DFT results

crystal & space group & system & functional & remark & result & measured \\
\hline
spinel magnesium scandium selenide & #227 & - & HSE06 & - & calculated least direct gap 2.03 eV; calculated band gap with spin-orbit coupling 1.88 eV & optical gap 2.3 eV (a weak edge, below a stronger one near 2.8 eV, at 295 K, from a Tauc plot of absorption, on a powder), band gap 2.3 eV (powder, optical absorption) \\
ilmenite-type magnesium metagermanate & #148 & - & r2SCAN, Reuss's bound at 300 K & - & Reuss bulk modulus at 300 K by r2SCAN 177.3 GPa & bulk modulus 187 GPa (ilmenite) \\
NaFeF3 & Pnma & - & r2SCAN+U & - & bulk modulus 71 GPa & - \\
triclinic ordered GeSe0.875S0.125 & #2 & - & derived from AMSET without the carriers' screening of phonons (r2SCAN's bands fitted to HSE06's, with spin-orbit coupling), and from the phonons' Boltzmann equation (r2SCAN+rVV10) & - & peak figure of merit with holes at 600 K for the lattice scaled from 300 K 0.397 & - \\
orthorhombic titanium tantalum silicide (TiTaSi) & #69 & - & r2SCAN, for the best-conducting or the mean polarisation & above a zero of ε1 at 1.35 eV that is too damped to count & energy of the lowest plasmon for the best-conducting or the mean polarisation 19.67 eV & - \\
orthorhombic sodium metaniobate & #62 & - & r²SCAN & - & shear modulus 96 GPa; Young's modulus 230 GPa & - \\
Cu2CdGeTeS3 & Cm & temperature: 600, bands: hse06, doping: 19 & r2SCAN's bands fitted to HSE06's (with spin-orbit coupling) & - & band gap of the bands used, in HSE06 with spin-orbit coupling, negative for an overlap 1.21 eV & - \\
rhombohedral In6TeO12 & #148 & - & strained cells' stresses (r2SCAN) & - & longitudinal modulus, as AMSET was given it 258 GPa & - \\
orthorhombic rubidium hafnium oxide (Rb2HfO3) & #62 & temperature: 300 & Boltzmann equation in r2SCAN & - & mean lattice thermal conductivity at 300 K by the Boltzmann equation in r2SCAN 1.10 W/(m K); lattice thermal conductivity in r2SCAN at 300 K in the worst direction 0.65 W/(m K); ratio of the lattice thermal conductivity in r2SCAN at 300 K in the best direction to that in the worst 2.93; mean width of the phonons, as a share of their frequency, in r2SCAN at 300 K 7.7 %; share of the lattice thermal conductivity that is tunnelling between modes at 300 K by the Boltzmann equation in r2SCAN 22.16 % & - \\
CuPt-ordered In0.5Ga0.5P & #160 & - & r²SCAN & - & calculated least direct gap 1.09 eV & band gap 1.85 eV (CuPt-ordered, 298 K, ordered alloy, smallest gap observed) \\
CdAlSbS & Pmn21 & - & r²SCAN & - & energy of formation -0.58 eV per atom & - \\
trigonal barium calcium phosphide (BaCa2P2) & #164 & - & r2SCAN+rVV10 & - & energy of formation -1.36 eV per atom & - \\
hexagonal Sc3GeN2 & #194 & temperature: 300 & Boltzmann equation in the hybrid HSE06 & without scattering by electrons; metallic, and in good metals electrons carry most of the heat; the lattice part leaves out scattering by electrons, so may be too high & mean lattice thermal conductivity at 300 K by the Boltzmann equation in HSE06 9.04 W/(m K); lattice thermal conductivity in its worst direction at 300 K by the Boltzmann equation in HSE06 7.40 W/(m K); ratio of the best direction's lattice thermal conductivity to the worst's at 300 K by the Boltzmann equation in HSE06 1.33 & - \\
orthorhombic lanthanum nickel germanide (LaNiGe2) & #63 & - & isotropic Eliashberg theory in r2SCAN & - & superconducting temperature by isotropic Eliashberg theory 0.3 K & - \\
Ti3GeN2 & P63/mmc & - & phonons alone in PBEsol, at 300 K & - & mean free path of electrons at 300 K 4.4 nm & - \\
Ga2SiTe & I-42d & - & r²SCAN & - & electron-phonon coupling λ with 0.1 holes per atom in r2SCAN 0.39; logarithmic mean energy of the phonons that couple with 0.1 holes per atom in r2SCAN 14.8 meV; superconducting temperature by anisotropic theory with 0.1 holes per atom in r2SCAN 0.4 K; superconducting temperature with 0.1 holes per atom in r2SCAN 0.4 K & - \\
orthorhombic calcium zinc germanide (Ca3Zn4Ge4) & #71 & wavelength: 920, thickness: 10 & r²SCAN & - & yellowness b* -4; chroma C* 4; share of sunlight that a flat surface absorbs 48 %; transmittance of daylight through a film 10 nm thick 14 %; width of the hyperbolic range of photon energy 0.12 eV; contrast of the reflectance between polarisations at 920 nm 4 points & - \\
tetragonal Y5CSe4 & #87 & (310) slab & r2SCAN+rVV10 & - & surface energy 0.84 J/m² & - \\
CeMgSbN & P4/nmm & - & r2SCAN+rVV10 & - & net moment 0.00 μB per atom & - \\
monoclinic zinc manganese chloride (ZnMnCl4) & #14 & double counting: following, bands: r2scan, kelvin: 600, wavelength: 633 & r2SCAN+DMFT at 600 K with no U on the anions & - & gap of the paramagnet in DMFT's optics 4.0 eV; reflectance at 633 nm by DMFT 9 %; absorption coefficient at 633 nm by DMFT 0.0 per μm; photon energy at which an insulator's absorption reaches 5 per μm by DMFT 5.3 eV; solar absorptance of a 200 nm film by DMFT 0.0 % & - \\
orthorhombic scandium cadmium nitride (Sc2CdN) & #63 & - & G₀W₀@r2SCAN & - & lifetime of electrons at 2 eV by G0W0 3.5 fs; inelastic mean free path of electrons at 2 eV by G0W0 0.9 nm; inelastic mean free path of electrons at 5 eV by G0W0 0.3 nm; lifetime of holes at 2 eV by G0W0 2.6 fs; inelastic mean free path of holes at 2 eV by G0W0 1.37 nm & - \\
Li3CrV4O8 & C2/m & - & r2SCAN+U & the magnetic order is undecided & net moment 0.00 μB per atom & - \\
rhombohedral perovskite BiAlO3 & - & - & r2SCAN0 & without LO-TO splitting & top optical phonon 783 cm⁻¹ & - \\
tetragonal Cu6CdFe2Sn3S12 & #82 & (116) slab & r²SCAN & may be polar & surface energy 0.44 J/m² & - \\
B2 YAu & Pm-3m & - & r²SCAN & - & net moment 0.00 μB per atom & - \\
NdCoRuSi2 & I-4m2 & - & r²SCAN & 4f moments left out & net moment 0.00 μB per atom & - \\
Li2TeCl6 & P-31m & - & r2SCAN+rVV10 & - & net moment 0.00 μB per atom & - \\
CuPt-ordered Ga0.5Al0.5As & - & temperature: 300, mass of: Al, mass: 37.4 & Boltzmann equation in the hybrid HSE06, with Al's mass set to 37.4 & - & mean lattice thermal conductivity at 300 K by the Boltzmann equation in HSE06, with one element's mass changed 43.14 W/(m K); lattice thermal conductivity in its best direction at 300 K by the Boltzmann equation in HSE06, with one element's mass changed 45.31 W/(m K); lattice thermal conductivity in its worst direction at 300 K by the Boltzmann equation in HSE06, with one element's mass changed 38.81 W/(m K); ratio of the best direction's lattice thermal conductivity to the worst's at 300 K by the Boltzmann equation in HSE06, with one element's mass changed 1.17; mean lattice thermal conductivity with one isotope of each element at 300 K by the Boltzmann equation in HSE06, with one element's mass changed 43.85 W/(m K); mean width of the phonons, as a share of their frequency, at 300 K by the Boltzmann equation in HSE06, with one element's mass changed 0.35 % & - \\
monoclinic titanium tantalum carbide (Ti2Ta2C3) & #12 & - & the Boltzmann equation for a metal (on r2SCAN's electron-phonon coupling, with PBEsol's spin-orbit correction) & - & mean free path of electrons at 300 K in r2SCAN, with any correction for spin-orbit coupling 10.3 nm; phonon-limited resistivity at 300 K 30.69 μΩ cm; resistivity at 300 K of a square wire 8 nm wide in r2SCAN, with any correction for spin-orbit coupling 54.0 μΩ cm; Drude lifetime of the electrons at 300 K in r2SCAN, with any correction for spin-orbit coupling 24.9 fs; ratio of the highest to the lowest resistivity by direction in r2SCAN, with any correction for spin-orbit coupling 1.40; phonon-limited resistivity at 300 K along the best direction in r2SCAN, with any correction for spin-orbit coupling 25.23 μΩ cm & - \\
monoclinic calcium bismuth scandium oxide (Ca2BiScO6) & #14 & (11-1) slab & r²SCAN & - & surface energy 1.30 J/m² & - \\
rhombohedral hafnium tantalum carbide (HfTaC2) & #166 & - & the bands' velocities (r2SCAN, with PBEsol's spin-orbit correction) & - & plasma energy in r2SCAN, with any correction for spin-orbit coupling 6.40 eV & - \\
tetragonal Nb4SiSb2 & #140 & - & r2SCAN+rVV10 & - & net moment 0.00 μB per atom & - \\